Compound  Space group  System  Functional  Remark  Result  lab value
Hg5Sn3Se8  R-3m  -  hybrid DFT (HSE06)  -  formation energy per atom -0.23 eV atom⁻¹  -
Pb5SSe3Te  R3m  -  DFT-LDA  -  volume per atom 28.5 Å³/atom  -
Ga2SbN2As  P3m1  -  r²SCAN+D3(BJ)  -  volume per atom 17.0 Å³/atom  -
AuAgTa3  I4mm  -  DFT (PBEsol)  -  density of states N(E) averaged over approximately EF ± 0.4 eV 0.589 states/eV per atom; highest Γ-point phonon frequency of the simulation cell 183.2 cm^-1; ΔH_mix relative to Ta3Au2 (I4/mmm) and Ta3Ag2 (I4/mmm) -4.742 meV atom⁻¹  -
MgRh2Al  Fm-3m  -  DFT (PBEsol)  -  density of states N(E) averaged over approximately EF ± 0.2 eV 0.282 states/eV per atom; average Fermi velocity 8.283 10⁵ m/s; polycrystalline shear modulus in the Voigt-Reuss-Hill approximation 97.13 GPa; Young's modulus (Voigt–Reuss–Hill average) 245.4 GPa; elastic stiffness coefficient c11 295.6 GPa; elastic stiffness coefficient c12 111.1 GPa  -
Al3GaN4  R-3m  -  PBEsol on HSE06 bands with spin–orbit coupling  -  mean mobility of electrons over crystal directions at 300 K 471.0 cm² V⁻¹ s⁻¹; basal-plane electron mobility at 300 K 476.7 cm² V⁻¹ s⁻¹; electron mobility along the c axis at 300 K 459.6 cm² V⁻¹ s⁻¹  Al0.75Ga0.25N (alloy, P63mc): electron mobility = 21.1 cm²/(V s) (film, 9.5e+18 carriers per cm³, n-type, Si-doped), electron mobility = 23.3 cm²/(V s) (film, 8.1e+18 carriers per cm³, n-type, Si-doped), electron mobility = 26 cm²/(V s) (film, 5.6e+18 carriers per cm³, n-type, Si-doped)
NiRhNb6  Pm-3  -  DFT (PBEsol)  -  volume per atom 16.3 Å³/atom  -
cubic AlN  F-43m  -  DFT (PBEsol)  -  volume per atom 10.5 Å³/atom  AlN (P63mc): volume = 10.43 Å³/atom (diffraction)
Al9TiY2  P-3m1  -  rSCAN  -  calculated bandgap energy 0.00 eV  -
Y2Ni2Sn  Immm  -  WC  -  density of states N(E) averaged over approximately EF ± 0.2 eV 0.750 states/eV per atom  -
WPtCuZn  F-43m  -  DFT (r2SCAN)  without LO-TO splitting  highest phonon wavenumber at q = 0 (without LO–TO splitting) 179 cm^-1  -
IO2F  Cc  -  DFT-LDA  doubtful: it relaxed to a cell whose proportions differ from the given one's by over 8%  volume per atom 14.0 Å³/atom  -
AgRh  Pm-3m  -  TPSS  -  formation energy per atom 0.46 eV atom⁻¹  -
CdCuAgSiSe4  I-4  +1.2% uniaxial strain along [110]  r²SCAN+D3(BJ)  -  E(ε) − E(0) 0.594 meV atom⁻¹; stress along the uniaxial loading direction (positive for tension) 0.679 GPa  -
Fe2O3  R-3c  -  PET-OMat-S (machine-learned potential)  without LO-TO splitting  highest phonon wavenumber at q = 0 (without LO–TO splitting) 634 cm^-1  highest zone-centre phonon = 610 cm⁻¹ (corundum-type alpha, powder, Raman spectroscopy)
TaKF6  Fm-3m  on the lattice of TlTaF6  HSE06+BSE  -  binding energy of the lowest Q = 0 exciton 5.042 eV; excitation energy of the lowest-lying bright excitonic state 4.352 eV; refractive index n at 589 nm with electron-hole interaction 1.377  -
SnLi2GeSe3S  Cm  +0.8% biaxial strain in the (100) plane  SevenNet-0 (machine-learned potential)  -  volume per atom 24.7 Å³/atom  -
Pt2FeNb  P4/mmm  on the lattice of NbZnPt2  DFT (PBEsol)  -  density of states N(E) averaged over approximately EF ± 0.2 eV 0.832 states/eV per atom; average Fermi velocity 2.141 10⁵ m/s; spin polarisation near the Fermi level -66.09 %; largest on-site spin moment 1.776 Bohr magnetons  -
CdBe4Te5  I-4m2  -0.8% uniaxial strain along [001]  hybrid DFT (HSE06)  without LO-TO splitting  highest phonon wavenumber at q = 0 (without LO–TO splitting) 522 cm^-1  -
CuNaS  P-6m2  -  DFT (r2SCAN)  -  electron effective mass 0.15 m0  -
MoSi2-type AlCr2  -  +2% uniaxial strain along [100], other dimensions held  HSE12  -  lowest Γ-point phonon frequency excluding acoustic modes (imaginary reported as negative) 261.5 cm^-1  -
WSiC2  Pmn2_1  -  DFT (PBEsol)  -  density of states N(E) averaged over approximately EF ± 0.2 eV 0.475 states/eV per atom  -
Rb2I2BrCl  Cm  -  hybrid DFT (HSE06)  -  calculated bandgap energy 2.96 eV  -
NS  P21/c  at 1.5 GPa  PBEsol+D4  -  volume per atom 14.2 Å³/atom  -